First-principles data

Formula & Space group & System & Functional & Remark & Result & experiment \\
\hline
SnWS$_{4}$ & P3m1 & - & r2SCAN+rVV10+SOC & doubtful: it includes the strain energy of another functional's geometry & energy of formation -0.51 eV per atom & - \\
TiZrSi$_{2}$ & Pmn2$_{1}$ & +1% (001) biaxial strain, out-of-plane dimension fixed & RPBE & - & calculated band gap 0.00 eV & - \\
PbSiGe$_{2}$ & Pmm2 & +2.25% shear deformation between [100] and [001] & DFT (PBE) & - & density of states within about 0.2 eV of the Fermi level 0.073 states/eV per atom & - \\
Fe$_{2}$Y & Fd$\bar{3}$m & - & DFT (PBEsol) & - & net moment 0.96 μB per atom & saturation moment per atom 0.9333 μB \\